DFT results

Formula; Symmetry; Case; expt.; Method; Remark; Result
Fe2PtNi; Pmmm; (110)-oriented surface, 6.3 Å film; -; DFT-LDA; doubtful: it includes the strain energy of another functional's geometry; surface energy γ 2.40 J m⁻²
Ga2CO; R3m; -; -; GGA-PBEsol; -; "elastic stiffness c33 238.2 GPa; elastic stiffness c44 60.82 GPa"
Ba2SrSi6N2O12; P3; -; -; MACE-MPA-0+D3(BJ) (machine-learned potential); -; "transverse wave speed cT in a polycrystalline solid 3.271 km s⁻¹; ΘD (elastic) 454.0 K"
AgCuIn4; I422; Ni atom occupying an Ag lattice site (Ni(Ag)), 1 in 4; -; SevenNet-0 (machine-learned potential); -; energy of substitution -0.43 eV
TiNbGa2; Pmmm; (110) surface, 4.5 Å film; -; DFT-LDA; -; "average nearest-neighbor distance 2.766 Å; distance between the top and bottom atomic planes of the slab 2.908 Å; min. internuclear distance 2.761 Å"
Ga2NAs; Pmn2_1; (100)-oriented surface, 7.1 Å film; -; r2SCAN+rVV10; -; theoretical electronic band gap 1.55 eV
Au2Tl3Ga; Fmm2; -; -; PET-OMAD-S (machine-learned potential); -; ΘD (elastic) 88.58 K
ZrO2; P42/nmc; -; band gap = 5.8 eV (tetragonal); HSE06@PBE; -; theoretical electronic band gap 6.07 eV
CoMoGe2; P2_1; (100)-oriented surface, 14.5 Å film; -; PET-OMat-S (machine-learned potential); -; surface energy γ 1.59 J m⁻²
antiperovskite Ca3SnO; Pm-3m; -; volume = 22.59 Å³/atom (diffraction); MACE-MPA-0 (machine-learned potential); -; cell volume per atom 23.1 Å3/atom
Hf2ZrSTe4Se; Cm; -; -; optB88-vdW; doubtful: it includes the strain energy of another functional's geometry; ΔHf -1.15 eV/atom
Hf4CN3; Pm-3m; -; -; CHGNet 0.3.0 (machine-learned potential); -; ΘD (elastic) 325.6 K
NaCd3; Fm-3m; neutral Cd vacancy (V(Cd)) (next to 8 Cd), 32-atom cell, Cd-rich; -; PBE+D4; doubtful: it includes the strain energy of another functional's geometry; defect formation energy 1.06 eV
BiScO3; R3c; -; BiScO3 (C2): volume = 13.73 Å³/atom (diffraction); SevenNet-0 (machine-learned potential); -; cell volume per atom 14.1 Å3/atom
In3Te2S; -; isolated sheet; -; HSE06@PBE; -; theoretical electronic band gap 1.68 eV
Sn3Si5C4Ge4; P3m1; neutral Sn vacancy (V(Sn)) (next to 3 C), 48-atom cell, from the pure elements; -; TPSS; doubtful: it includes the strain energy of another functional's geometry; defect formation energy 0.81 eV
InAlO3; R32; Pb atom occupying an In lattice site (Pb(In)), 1 in 8; -; vdW-DF-cx; -; "total magnetic moment per cell 0.926 Bohr magnetons; maximum local spin moment 0.210 Bohr magnetons"
AlBN2; -; (11-20)-oriented film, about 9 Å thick ({110} on the underlying cubic axes), with Sb for the outermost N; -; HSE06@PBE; -; theoretical electronic band gap 1.90 eV
Pb2HfTiO6; P4mm; -; -; GGA-PBE; -; theoretical electronic band gap 1.71 eV
Mo2Re; Fmmm; -; -; PET-OMAD-S (machine-learned potential); without LO-TO splitting; highest-frequency Γ mode without LO–TO splitting 238 cm⁻¹
Na4HgP2; R-3m; Si atom occupying a P lattice site (Si(P)), 1 in 8; -; PET-OMat-S (machine-learned potential); -; energy of substitution 1.91 eV
Al4As3P; P-43m; -; -; GGA-PBEsol; -; "directional harmonic mean hole mass ⟨1/mh*⟩⁻¹ 0.258 m_0; G_VRH 41.01 GPa; isotropic Young's modulus in the Voigt–Reuss–Hill (VRH) scheme 104.2 GPa; largest normal-mode wavenumber at the simulation cell's Brillouin-zone center 395.2 cm⁻¹; enthalpy of mixing ΔH_mix from the F-43m end members AlP and AlAs 4.774 meV/atom; polycrystalline Poisson's ratio ν (Hill average) 0.271"
VCo2Sn; Fm-3m; (110)-oriented surface, 4.3 Å film; -; GGA-PBE; doubtful; "average nearest-neighbor distance 2.356 Å; min. internuclear distance 2.244 Å"
CaPbTi2O6; Pmm2; neutral O vacancy (V(O)) (site 4 of 4), 30-atom cell; -; GGA-PBEsol; -; "mean radial displacement of the defect's first coordination shell (positive outward) 0.065 Å; maximum host-atom displacement Δr_max 0.188 Å"
hexagonal iron telluride; P6_3/mmc; -; -; GGA-PBEsol; doubtful; ΔHf 0.05 eV/atom
MoReS2Te2; Imm2; Sb atom occupying a S lattice site (Sb(S)) (next to 2 Mo and 1 Re), 25% Sb; -; GGA-PBEsol; -; average DOS within approximately ±0.4 eV of the Fermi level 0.485 states/eV per atom
alpha-quartz silica; P3_221; (0001)-oriented surface, 9.1 Å film; SiO2 (amorphous): ionisation energy = 9.4 eV; PBE+D4; -; ionization potential (IP) 8.44 eV
NaSc3HgSb2As2; Cmm2; -; -; GGA-PBE; -; bulk modulus K 41 GPa
ZrGe2O6; C222; -; -; GGA-PBEsol; -; ΔHf -2.16 eV/atom
Na3AuO; Pm-3m; -; -; MACE-MPA-0 (machine-learned potential); -; bulk modulus K 35 GPa
PdTaNbSe6; Cm; -; -; GGA-PBE; -; average DOS within approximately ±0.2 eV of the Fermi level 0.185 states/eV per atom
rock-salt magnesium oxide; -; (110)-oriented surface, 8.9 Å film; MgO (Fm-3m): mean surface energy = 1.04 J/m² (total surface energy, extrapolated to 0 K, heat of solution); GGA-PBE; doubtful: it includes the strain energy of another functional's geometry; surface energy γ 2.32 J m⁻²